Calculated properties

At the PET-OMAD-S (machine-learned potential) level, a neutral N vacancy in InAlNSb (P3m1) (36-atom cell, from the pure elements) shows a ΔEf of 0.69 eV.
According to PBE, Bi substituting for Hf in HfZrSi2O8 (I-4m2) (1 in 4) has a unit cell dimension a of 6.707 angstrom, a c of 6.051 angstrom, an average bond length at the dopant site (8 nearest neighbors) of 2.326 angstrom and a change in average atomic volume of 1.909 %.
At the MACE-MPA-0 (machine-learned potential) level, a neutral Te vacancy in TaMoS3Te (P3m1) (24-atom cell, from the pure elements) (remark: doubtful: it includes the strain energy of another functional's geometry) shows a ΔEf of 1.38 eV.
According to MACE-MPA-0 (machine-learned potential), Ga2InN3 (Cm) has a V/N of 13.0 Å³/atom.
At the PBEsol level, the (110) surface of Mg2CdO3 (I4/mmm) (4.4 Å film) shows an IP of 4.64 eV.
According to PBE0@PBE, a (11-20)-oriented surface of ordered Ga0.5Al0.5N (P3m1) (4.8 Å film) has an IP of 6.69 eV.
At the MACE-MPA-0 (machine-learned potential) level, ordered In0.4Ga0.6As (C2) shows a θD from elastic constants of 247.6 K.
At the PBE level, ordered Hf0.5Zr0.25Ti0.25N (Pmm2) shows a unit cell dimension a of 3.187 angstrom, a unit-cell parameter b of 4.496 angstrom and a c of 6.358 angstrom.
According to HSE06@PBE, ordered Hf0.5Zr0.5Se2 (P2/c) has a calculated Eg (direct) of 1.403 eV.
According to PBEsol, a (001)-oriented surface of B20 MnSi (4.5 Å film) has a density of states within about 0.2 eV of the Fermi energy of 0.638 states/eV per atom, a spin polarization near the Fermi level of -26.32 % and a maximum site-projected spin moment of 2.576 Bohr magnetons.
At the PBE level, neutral F at an interstitial site in Li2Se (Immm) (under +0.5% of biaxial strain in the (110) plane, 24-atom cell) shows a net magnetic moment of the simulation cell (spin only) of 1 Bohr magnetons and a maximum site-projected spin moment of 0.389 Bohr magnetons.
At the r2SCAN level, a neutral As vacancy in AlGa2N2As (P3m1) (24-atom cell) shows a density of states within about 0.4 eV of the Fermi energy of 0.198 states/eV per atom.
At the PBEsol level, a neutral V vacancy in rutile VO2 (P42/mnm) (24-atom cell) shows a density of states within about 0.4 eV of the Fermi energy of 0.383 states/eV per atom, a spin polarization near the Fermi level of 9.38 % and a maximum site-projected spin moment of 0.248 Bohr magnetons.
At the PBE level, a (110)-oriented surface of CuPt (P4mm) (7.7 Å film) shows a density of states within about 0.2 eV of the Fermi energy of 0.748 states/eV per atom.
At the HSE03 level, the (110) surface of CoSbO4 (Imma) (8.4 Å film) shows an IP of 7.36 eV.
According to PET-OMat-S (machine-learned potential), CoCuBaAs2 (I-4m2) has a V/N of 20.8 Å³/atom.
At the PBEsol level, a (110)-oriented surface of RuNi (P4/mmm) (9.0 Å film) shows a work function of 4.98 eV.
At the PBEsol level, a (10-10)-oriented surface of Ti2ZrN3 (P-3m1) (5.3 Å film) shows a γ_surf of 2.98 J m-2.
According to PBEsol, CrZn3As2Cl2 (Cmm2) has a unit cell dimension a of 8.017 angstrom, a unit-cell parameter b of 8.839 angstrom and a c of 4.430 angstrom.
According to MACE-MPA-0 (machine-learned potential), Al2SbAs (R3m) has a V/N of 26.4 Å³/atom.
At the PBE+D3(BJ) level, a (110)-oriented surface of ordered Mg0.5Cd0.5Se (I-42d) (10.6 Å film) shows a calculated Eg (direct) of 2.165 eV.
At the PBE level, a (010)-oriented surface of WTa2CN2 (Amm2) (9.2 Å film) shows a γ_surf of 3.22 J m-2.
According to PBE, TaAsP (P2/m) has a unit cell dimension a of 7.706 angstrom, a unit-cell parameter b of 3.358 angstrom, a c of 8.595 angstrom, a calculated density of 9.224 g cm⁻³, a mean nearest-neighbor separation of 2.538 angstrom and a cell angle beta (conventional cell) of 111.7 degrees.
At the MACE-MPA-0+D3(BJ) (machine-learned potential) level, PbSb2O6-type CaSb2O6 shows a V/N of 13.5 Å³/atom. Experimentally, CaSb2O6 (P-31m) has a volume of 13.27 Å³/atom (294 K, diffraction).